{"compound": "Sr2HfTiO6", "space_group": "Amm2", "system": "+2.4% uniaxial strain along [100]", "method": "DFT-r2SCAN", "a [Å]": 8.151, "b-axis length [Å]": 5.681, "length of lattice vector c [Å]": 5.704, "crystal density [g/cm3]": 6.257, "⟨dNN⟩ [Å]": 2.103, "shortest Sr nearest-neighbour distance [Å]": 2.722}
{"compound": "In5Sn", "space_group": "R32", "method": "DFT-PBEsol", "a [Å]": 5.803, "length of lattice vector c [Å]": 15.98, "crystal density [g/cm3]": 7.406, "⟨dNN⟩ [Å]": 3.267, "shortest In nearest-neighbour distance [Å]": 3.261, "longest In–X distance (X = first-shell neighbor) [Å]": 3.359}
{"compound": "3C-barium ruthenate", "system": "P = 2 GPa", "method": "DFT-PBEsol", "a [Å]": 3.957, "crystal density [g/cm3]": 7.676, "⟨dNN⟩ [Å]": 2.142, "shortest Ru nearest-neighbour distance [Å]": 1.979, "longest Ru–X distance (X = first-shell neighbor) [Å]": 1.979, "volume strain εV [%]": -1.058, "experiment": "BaRuO3 (Pm-3m) at ambient pressure: a = 4.006 Å (powder X-ray diffraction)"}
{"compound": "TaSiCSn", "space_group": "Cm, no. 8", "system": "P = 0.5 GPa", "method": "DFT-PBEsol", "a [Å]": 24.24, "b-axis length [Å]": 3.080, "length of lattice vector c [Å]": 5.394, "crystal density [g/cm3]": 8.568, "⟨dNN⟩ [Å]": 2.159, "mean distance between the Ta site and its first-shell neighbors [Å]": 2.865}
{"compound": "PbSiGe2", "space_group": "P3m1, no. 156", "method": "DFT-PBEsol", "a [Å]": 4.163, "length of lattice vector c [Å]": 13.86, "crystal density [g/cm3]": 6.077, "⟨dNN⟩ [Å]": 2.492, "shortest Si nearest-neighbour distance [Å]": 2.354, "longest Si–X distance (X = first-shell neighbor) [Å]": 2.689}
{"compound": "copper nickel iron sulfide (CuNi4FeS8)", "space_group": "F-43m, no. 216", "system": "ε_[111] = +2%, uniaxial", "method": "DFT-PBEsol", "a [Å]": 9.349, "crystal density [g/cm3]": 4.965, "⟨dNN⟩ [Å]": 2.185, "shortest Ni nearest-neighbour distance [Å]": 2.244, "longest Ni–X distance (X = first-shell neighbor) [Å]": 2.277, "mean transverse strain ε_trans [%]": -0.703}
{"compound": "CoNiGeSi", "space_group": "P21, no. 4", "system": "(001) in-plane biaxial strain of +0.8%", "method": "DFT-PBE", "a [Å]": 4.613, "b-axis length [Å]": 4.591, "length of lattice vector c [Å]": 4.546, "crystal density [g/cm3]": 7.532, "⟨dNN⟩ [Å]": 2.375, "shortest Ni nearest-neighbour distance [Å]": 2.364}
{"compound": "ordered Si3.5Ge0.5C3", "space_group": "R3m, no. 160", "system": "P = 6 GPa", "method": "rev-vdW-DF2", "a [Å]": 3.036, "length of lattice vector c [Å]": 60.18, "crystal density [g/cm3]": 3.540, "⟨dNN⟩ [Å]": 1.909, "shortest Si nearest-neighbour distance [Å]": 1.861, "longest Si–X distance (X = first-shell neighbor) [Å]": 1.895}
{"compound": "HfNbO4", "space_group": "R-3m", "system": "-2% biaxial strain in the (0001) plane", "method": "DFT-PBEsol", "a [Å]": 3.444, "length of lattice vector c [Å]": 17.85, "crystal density [g/cm3]": 9.116, "⟨dNN⟩ [Å]": 2.132, "shortest O nearest-neighbour distance [Å]": 2.127, "longest O–X distance (X = first-shell neighbor) [Å]": 2.220}
{"compound": "Zr-Co-Ag compound Zr2CoAg", "space_group": "Amm2, no. 38", "system": "(010) in-plane biaxial strain of -1.5%", "method": "DFT-PBE", "a [Å]": 4.178, "b-axis length [Å]": 3.403, "length of lattice vector c [Å]": 10.39, "crystal density [g/cm3]": 7.851, "⟨dNN⟩ [Å]": 2.633, "shortest Ag nearest-neighbour distance [Å]": 2.763}
{"compound": "ordered Sc0.625Al0.375N", "space_group": "R-3m, no. 166", "method": "DFT-r2SCAN", "a [Å]": 3.079, "length of lattice vector c [Å]": 59.97, "crystal density [g/cm3]": 4.228, "⟨dNN⟩ [Å]": 2.153, "shortest N nearest-neighbour distance [Å]": 2.103, "longest N–X distance (X = first-shell neighbor) [Å]": 2.217}
{"compound": "Zn4SbB3O10", "space_group": "Cm, no. 8", "system": "ε_[100] = +3%, uniaxial", "method": "DFT-PBE", "a [Å]": 8.241, "b-axis length [Å]": 16.28, "length of lattice vector c [Å]": 3.380, "crystal density [g/cm3]": 4.388, "⟨dNN⟩ [Å]": 1.592, "shortest B nearest-neighbour distance [Å]": 1.378}
{"compound": "barium platinum silicide (BaPtSi3)", "space_group": "I4mm, no. 107", "system": "ε_[001] = -0.5%, uniaxial", "method": "DFT-PBEsol", "a [Å]": 4.390, "length of lattice vector c [Å]": 9.927, "crystal density [g/cm3]": 7.234, "⟨dNN⟩ [Å]": 2.620, "shortest Si nearest-neighbour distance [Å]": 2.445, "longest Si–X distance (X = first-shell neighbor) [Å]": 2.594, "experiment": "unstrained BaPtSi3 (BaNiSn3 type, I4mm): a = 4.409, c = 10.013 Å"}
{"compound": "silver hafnium molybdenum fluoride (Ag2HfMoF12)", "space_group": "Cmmm, no. 65", "method": "rev-vdW-DF2", "a [Å]": 7.241, "crystal density [g/cm3]": 4.726, "⟨dNN⟩ [Å]": 1.969, "shortest Ag nearest-neighbour distance [Å]": 2.258, "longest Ag–X distance (X = first-shell neighbor) [Å]": 2.258}
{"compound": "CdHgPBr", "space_group": "Pmm2, no. 25", "system": "P = 6 GPa", "method": "DFT-PBEsol", "a [Å]": 4.392, "b-axis length [Å]": 4.448, "length of lattice vector c [Å]": 5.210, "crystal density [g/cm3]": 6.914, "⟨dNN⟩ [Å]": 2.470, "shortest Cd nearest-neighbour distance [Å]": 2.427}
{"compound": "β-zirconium monosilicide", "system": "(010) in-plane biaxial strain of -2.25%", "method": "DFT-PBE", "a [Å]": 3.690, "b-axis length [Å]": 10.05, "length of lattice vector c [Å]": 3.681, "crystal density [g/cm3]": 5.804, "⟨dNN⟩ [Å]": 2.558, "shortest Zr nearest-neighbour distance [Å]": 2.696, "experiment": "ZrSi (Cmcm): a = 3.764, b = 9.917, c = 3.748 Å (diffraction, on the paper's own axes); unstrained ZrSi (FeB type, Pnma): density = 5.66 g/cm³"}
{"compound": "cubic perovskite potassium nickel trifluoride", "method": "DFT-PBE", "remark": "not the ground state", "a [Å]": 4.070, "crystal density [g/cm3]": 3.813, "⟨dNN⟩ [Å]": 2.203, "shortest Ni nearest-neighbour distance [Å]": 2.035, "longest Ni–X distance (X = first-shell neighbor) [Å]": 2.035, "experiment": "a = 4.018 Å (cubic perovskite), density = 3.99 g/cm³ (perovskite)"}
{"compound": "cadmium nickel tungsten oxide (Cd2NiWO6)", "space_group": "R-3, no. 148", "method": "PBE+U", "a [Å]": 5.496, "length of lattice vector c [Å]": 13.79}
{"compound": "YScB2O6", "space_group": "R-3, no. 148", "system": "(0001) in-plane biaxial strain of +3%", "method": "DFT-PBE", "a [Å]": 5.040, "length of lattice vector c [Å]": 15.54, "crystal density [g/cm3]": 3.665, "⟨dNN⟩ [Å]": 1.568, "shortest Sc nearest-neighbour distance [Å]": 2.164, "longest Sc–X distance (X = first-shell neighbor) [Å]": 2.164}
{"compound": "CdHg3S3Te", "space_group": "Pmm2", "method": "DFT-PBEsol", "a [Å]": 3.921, "b-axis length [Å]": 5.646, "length of lattice vector c [Å]": 7.992, "crystal density [g/cm3]": 8.805, "⟨dNN⟩ [Å]": 2.717}
{"compound": "MoPt2-type VPt2", "system": "(100) in-plane biaxial strain of +2.4%", "method": "DFT-r2SCAN", "a [Å]": 2.690, "b-axis length [Å]": 3.885, "length of lattice vector c [Å]": 8.583, "crystal density [g/cm3]": 16.33, "⟨dNN⟩ [Å]": 2.690, "shortest V nearest-neighbour distance [Å]": 2.690, "experiment": "VPt2 (Immm): a = 2.724 Å (X-ray powder diffraction, on the paper's own axes)"}
{"compound": "tetragonal barium titanate", "space_group": "P4mm, no. 99", "system": "ε_[001] = -2%, uniaxial", "method": "DFT-PBE", "a [Å]": 4.014, "length of lattice vector c [Å]": 4.143, "crystal density [g/cm3]": 5.802, "⟨dNN⟩ [Å]": 2.100, "shortest O nearest-neighbour distance [Å]": 1.827, "longest O–X distance (X = first-shell neighbor) [Å]": 2.014, "experiment": "unstrained BaTiO3 (P4mm): density = 6 g/cm³ (300 K); unstrained BaTiO3 (tetragonal, P4mm): a = 3.995, c = 4.034 Å (phase stable 278-393 K)"}
{"compound": "Ti-W-Al compound TiWAl6", "space_group": "C2/m, no. 12", "system": "ε_[010] = +3%, uniaxial", "method": "DFT-r2SCAN", "a [Å]": 9.164, "b-axis length [Å]": 3.891, "length of lattice vector c [Å]": 7.542, "crystal density [g/cm3]": 5.328, "⟨dNN⟩ [Å]": 2.706, "shortest Ti nearest-neighbour distance [Å]": 2.708}
{"compound": "lithium zinc gallium antimonide (Li2Zn2GaSb)", "space_group": "Pm, no. 6", "system": "(001) in-plane biaxial strain of -3.6%", "method": "DFT-PBE", "a [Å]": 7.443, "b-axis length [Å]": 4.254, "length of lattice vector c [Å]": 9.950, "crystal density [g/cm3]": 5.316, "⟨dNN⟩ [Å]": 2.579, "shortest Zn nearest-neighbour distance [Å]": 2.448}